At the r²SCAN+U level, strontium nickel rhodium oxide (Sr2NiRhO6) (I4/m) shows an E_form of -1.91 eV per atom.

According to r2SCAN, ytterbium niobate (C2/c) has an E_form of -3.27 eV per atom.

At the r2SCAN level, nickel palladium telluride (NiPd2Te2) (Ibam) shows an E_form of -0.30 eV per atom.

At the r2SCAN level, strontium tin oxide (Sr4Sn3O10) (I4/mmm) shows an E_form of -2.53 eV per atom.

According to r2SCAN, PdGeF6 (R-3) has an E_form of -2.20 eV per atom.

According to r²SCAN+rVV10, barium phosphide (BaP) (P-62m) has an E_form of -1.24 eV per atom.

According to r²SCAN+U, PrMnGeO5 (P-1) has an E_form of -2.60 eV per atom.

According to r²SCAN+U, lithium cobalt phosphate (C2/c) has an E_form of -2.28 eV per atom.

According to r2SCAN, beta-Li3PO4 (Pmn21) has an E_form of -2.59 eV per atom. In experiments on it, the formation enthalpy is -2096 kJ/mol (powder, 298.15 K, evaluated thermochemical data).

At the r2SCAN level, strontium cerium nitride (SrCeN2) (R-3m) shows an E_form of -1.40 eV per atom.

At the r2SCAN level, Bi7O5F11 (C2) shows an E_form of -2.20 eV per atom.

At the r2SCAN level, Ca7CuPt2O12 (C2) shows an E_form of -2.35 eV per atom.

At the r2SCAN level, barium hafnium oxide (BaHf2O5) (C2/m) shows an E_form of -3.62 eV per atom.

At the r²SCAN+U level, monoclinic bismuth manganite (C2/c) shows an E_form of -1.68 eV per atom.

At the r2SCAN level, strontium scandium oxide (Sr2Sc2O5) (C2/m) shows an E_form of -3.41 eV per atom.

At the r2SCAN level, titanium oxide (Ti3O) (P-31c) shows an E_form of -1.52 eV per atom.

At the r2SCAN level, sodium chromium selenide (NaCrSe2) (R-3m) shows an E_form of -1.10 eV per atom.

According to r²SCAN+rVV10, chalcopyrite lithium indium diselenide (I-42d) has an E_form of -1.03 eV per atom.

According to r²SCAN+rVV10, Sb2F7 (P21/m) has an E_form of -2.52 eV per atom.

According to r2SCAN, Y4N2SeS2 (C2/m) has an E_form of -2.18 eV per atom.

According to r²SCAN+rVV10, tellurium dioxide (Pmc21) has an E_form of -1.08 eV per atom. As measured, TeO2 (P41212) has a formation enthalpy of -77.69 kcal/mol (298 K).

At the r2SCAN level, copper tantalum vanadium sulfide (Cu6TaVS8) (P-4m2) shows an E_form of -0.72 eV per atom.

According to r2SCAN, Cu2AlBSe4 (I-4) has an E_form of -0.46 eV per atom.

At the r²SCAN+rVV10 level, ordered Mg0.75Cd0.25Se (P-43m) shows an E_form of -1.27 eV per atom.